Simulation summary

1. HP-clinoenstatite MgSiO₃, under biaxial strain of -1.5% in the (001) plane: r²SCAN volume 9.9 Å³/atom [measured: unstrained MgSiO3 (Pbca): volume = 10.40 Å³/atom (diffraction)]
2. Ta₃Sn (space group Cmcm): PET-OMat-S (machine-learned potential) volume 19.1 Å³/atom [measured: Ta3Sn (Pm-3n): volume = 18.36 Å³/atom (diffraction)]
3. Sr₂STe (space group R3̄m): r²SCAN volume 32.4 Å³/atom
4. La₄AlGa₃ (space group Cm), under biaxial strain of -1% in the (001) plane: HSE06 volume 28.4 Å³/atom